Compound & Symmetry & System & Theory & Remark & Result & lab value \\
\hline
Ti2FePtSb2 & Fdd2 & - & SCAN & - & calculated widest gap near the Fermi level 1.070 eV; calculated gap between filled and empty levels 1.070 eV & - \\
Ni7GaP2 & I4/mmm & (1 0 0) surface, film 7.2 angstroms in thickness & optPBE-vdW & - & calculated band gap 0.00 eV & - \\
V3Se4 & C2/m & - & PET-OMat-S (machine-learned potential) & not the ground state & volume 18.0 Å³ per atom & volume 18.24 Å³/atom (diffraction) \\
ordered ZrBr1.5Cl1.5 & P-62m & substitutional I on the Cl site, 1 in every 9 substituted & SOGGA & doubtful: the cells may differ in a second way, such as a distortion that only some of them made, so their differences needn't come from the stated change & calculated widest gap near the Fermi level 1.271 eV; calculated gap between filled and empty levels 0.033 eV & - \\